a photodiode's simulation (drift-diffusion, with HSE06's gap and carriers and r²SCAN's spectrum) run on Al2SiTe (I-42d) (remark: for evenly absorbed light, since the calculation absorbs none) finished: photodiode 3 dB bandwidth = 37.72 GHz, saturation photocurrent per unit area = 15315.1 A/cm²
HSE06 run on KGaO₂ (Ima2) finished: computed E_g (direct) = 4.67 eV
r²SCAN+U run on CaLaFeSbO6 (P1) finished: wavenumber of the softest optical phonon = 85 cm⁻¹
HSE06 run on pyrochlore Mn₂In₂O₇ finished: computed E_g (direct) = 3.13 eV, computed E_g^SOC = 2.63 eV
r2SCAN run on NaCaSiO₃(OH) (P2₁) finished: elastic shear modulus = 48 GPa, Young's modulus E = 122 GPa
r2SCAN run on AgCuZnSiTe₄ (I4̄) finished: formation enthalpy = -0.2 eV per atom
Boltzmann equation in the hybrid HSE06 run on GaGeO₃ (P3̄1m), temperature: 300 finished: mean phonon thermal conductivity at 300 K from Boltzmann transport with the HSE06 hybrid functional = 37.37 W/(m K), smallest principal value of the lattice thermal conductivity tensor at 300 K (HSE06) = 23.7 W/(m K), max/min LTC anisotropy at 300 K (DFT-HSE06 + BTE) = 1.87, mean frequency-normalised phonon linewidth at 300 K from HSE06 Boltzmann transport = 0.96 %, off-diagonal fraction κ_OD/κ_L at 300 K from phonon Boltzmann transport at the HSE06 level = 0.98 %
r2SCAN run on Ti4Rh3 (R-3), (14-50) surface finished: vacuum work function = 4.3 eV
phonons alone in r²SCAN, at 300 K run on Sc3CuO (Cmcm) finished: electronic mean free path ℓ at T = 300 K from r²SCAN, with any spin–orbit coupling correction included = 2.0 nm, intrinsic (phonon-limited) resistivity ρ_e-ph at T = 300 K (r²SCAN plus SOC correction, if any) = 105.49 uOhm cm
HSE06 run on alpha-GaPO₄ (P3₁21), temperature: 300 finished: lattice contribution to the thermal conductivity at 300 K, maximum over all directions (Boltzmann transport, HSE06) = 3.58 W/(m K), average isotopically pure lattice thermal conductivity at 300 K (BTE, HSE06) = 2.62 W/(m K), HSE06-BTE ratio of four-phonon to total scattering for heat-conducting modes at T = 300 K = 44.0 %, thermal-conductivity-weighted median phonon mean free path at 300 K from HSE06 BTE calculations = 31.1 nm, lattice thermal conductivity κ_a at 300 K (Boltzmann transport, HSE06 hybrid functional) = 2.14 W/(m K), BTE-calculated LTC along the b axis at 300 K using HSE06 = 2.14 W/(m K)
r²SCAN+rVV10 run on (201)-oriented ZrRhCu₂ surface (Pmmn) finished: surface energy γ = 2.1 J m-2
HSE06 run on tetragonal spinel ZnMn₂O₄ finished: average volume per atom = 11 Å³ per atom; vs lab value: volume 10.80 Å³/atom (diffraction)